Crystal & Symmetry & Theory & Average volume per atom [A^3/atom] & experiment \\
\hline
Na$_3$GeTe$_3$ & P2$_1$/c, #14 & r²SCAN & 32.0 & - \\
N3SO2F & Cc & r2SCAN+rVV10 & 13.6 & - \\
PtSi$_3$P$_2$ & P1, #1 & r²SCAN & 17.1 & - \\
Th$_3$N$_4$ & R-3m, #166 & HSE06 & 16.8 & volume = 16.94 Å³/atom (diffraction) \\
CuMnVO$_4$ & Cmcm, #63 & HSE06 & 11.7 & volume = 11.67 Å³/atom (293 K, diffraction) \\
Mn$_2$CoGe & Imm2, #44 & r²SCAN & 13.1 & - \\
CsGaS$_2$-mC16 & C2/c, #15 & r2SCAN+rVV10 & 30.2 & volume = 30.83 Å³/atom (diffraction) \\
ilmenite-type ZnGeO3 & R-3 & PBEsol & 9.9 & - \\